Calculations on the neutral point defect V_Ga in Zr2GaBiTe2 (P-4m2) (simulation box of 24 atoms) with PBEsol yield a mean outward shift of the defect site's first shell of neighbours of -0.026 Å and a largest shift of a host atom of 0.145 Å.
Calculations on ScAl5N6 (R3) with HSE06 yield a theoretical widest gap near the Fermi level of 5.226 eV and a theoretical gap between filled and empty levels of 5.226 eV.
Calculations on tetragonal perovskite BaTiO3 with PBEsol yield a volume of 12.7 Å³/atom. Measurements on it find a volume of 12.86 Å³/atom (diffraction).
With PET-OMAD-S+D3(BJ) (machine-learned potential), we obtain for zincblende CuCl (F-43m) a bulk modulus of 70 GPa. Experiment gives it a bulk modulus of 39.3 GPa (sphalerite).